According to WC, AlFe$_3$ (Fm$\bar{3}$m) (at p = 2.5 GPa) (remark: doubtful: the average over energy may be far from the value at the Fermi level itself, and can even change the other way) has a density of states within about 0.2 eV of the Fermi energy of 0.918 states/eV per atom and a spin polarization P close to the Fermi level of -25.37 %. According to revPBE, PdAl2Si2 (P-3m1) has a density of states within about 0.2 eV of the Fermi energy of 0.303 states/eV per atom. According to PBEsol+U, rutile-type CrO$_2$ ([001] axis strained by +1.5%, remaining dimensions unchanged) has a density of states within about 0.2 eV of the Fermi energy of 0.135 states/eV per atom, a spin polarization P close to the Fermi level of 100 % and a largest atomic spin magnetic moment of 2.359 Bohr magnetons. According to PBE, a sheet of Mo2ReS5Se (+0.8% biaxial strain in its plane) (remark: doubtful) has a density of states within about 0.2 eV of the Fermi energy of 0.382 states/eV per atom. According to r²SCAN, L10 PtNi (P4/mmm) has a density of states within about 0.2 eV of the Fermi energy of 0.997 states/eV per atom, a Fermi-surface average of v$_F$ of 4.272 10⁵ m/s, a spin polarization P close to the Fermi level of -61.83 % and a largest atomic spin magnetic moment of 0.971 Bohr magnetons. In experiments on Ni0.5Pt0.5 (alloy, Fm-3m), the ordered moment is 0.28 μB (for Ni, magnetic diffuse neutron scattering). At the AM05 level, Mo$_2$Ta (I4/mmm) shows a density of states within about 0.2 eV of the Fermi energy of 0.429 states/eV per atom and a Fermi-surface average of v$_F$ of 7.728 10⁵ m/s. At the PBE level, KSbO$_2$S (P4mm) (shear strain of +6.75% between the [001] and [110] directions) (remark: doubtful) shows a density of states within about 0.2 eV of the Fermi energy of 0.298 states/eV per atom. At the TPSS level, TiFe (Pm-3m) shows a density of states within about 0.2 eV of the Fermi energy of 0.243 states/eV per atom and a Fermi-surface average of v$_F$ of 5.013 10⁵ m/s. According to r²SCAN, TaWC2 (C2/m) (-2.25% biaxial strain in the (001) plane) has a density of states within about 0.2 eV of the Fermi energy of 0.338 states/eV per atom. According to r²SCAN, HfWN (Cm) has a density of states within about 0.2 eV of the Fermi energy of 0.290 states/eV per atom. According to PBE, Bi2P2Te3 (R-3m) (remark: doubtful) has a density of states within about 0.2 eV of the Fermi energy of 0.161 states/eV per atom. According to PBEsol, PbZrH$_3$ (Cmcm) has a density of states within about 0.2 eV of the Fermi energy of 0.204 states/eV per atom. At the PBEsol level, rock-salt VN (Fm-3m) shows a density of states within about 0.2 eV of the Fermi energy of 0.825 states/eV per atom and a Fermi-surface average of v$_F$ of 4.421 10⁵ m/s. At the PBEsol level, In$_3$Cu$_3$Sb$_2$ (Pmm2) shows a density of states within about 0.2 eV of the Fermi energy of 0.396 states/eV per atom. According to PBE, Ti$_5$C$_2$N$_3$ (C2/m) ((001) plane strained biaxially by +1.5%, remaining dimensions unchanged) has a density of states within about 0.2 eV of the Fermi energy of 0.365 states/eV per atom, an energy difference ΔE with respect to the unstrained lattice of 9.034 meV/atom and a mean in-plane normal stress in the tension-positive convention of 9.391 GPa. According to PBEsol, TiHfCuSb$_3$ (Pmm2) has a density of states within about 0.2 eV of the Fermi energy of 0.654 states/eV per atom. According to optB88-vdW, Sn$_2$Cu$_5$Ag (Pm) (under biaxial strain of +1% in the (010) plane) (remark: doubtful) has a density of states within about 0.2 eV of the Fermi energy of 0.278 states/eV per atom. According to r²SCAN, TaWMo2P4 (P-6m2) has a density of states within about 0.2 eV of the Fermi energy of 0.768 states/eV per atom. According to PBE, GaAgPtIn (F$\bar{4}$3m) (remark: doubtful) has a density of states within about 0.2 eV of the Fermi energy of 0.246 states/eV per atom. According to PBEsol, MoTiN$_2$ (P$\bar{3}$m1) (remark: doubtful) has a density of states within about 0.2 eV of the Fermi energy of 0.259 states/eV per atom. At the LDA level, GeSiCSn (Pmm2) shows a density of states within about 0.2 eV of the Fermi energy of 0.328 states/eV per atom and a Fermi-surface average of v$_F$ of 7.511 10⁵ m/s. According to LDA, Nb$_2$Ta$_2$Si$_3$Ge (Pm) (under biaxial strain of +1.5% in the (001) plane) has a density of states within about 0.2 eV of the Fermi energy of 0.459 states/eV per atom. According to LDA, Ni$_3$CoSi$_4$ (R3) has a density of states within about 0.2 eV of the Fermi energy of 0.314 states/eV per atom. At the r²SCAN level, CoRu$_2$W (P4/mmm) shows a density of states within about 0.2 eV of the Fermi energy of 0.786 states/eV per atom, a Fermi-surface average of v$_F$ of 4.092 10⁵ m/s, a G$_H$ of 169.1 GPa, an aggregate Young's modulus Y (VRH) of 430.2 GPa, an elastic stiffness constant C$_{11}$ of 473.3 GPa and an elastic stiffness constant C$_{12}$ of 207.4 GPa.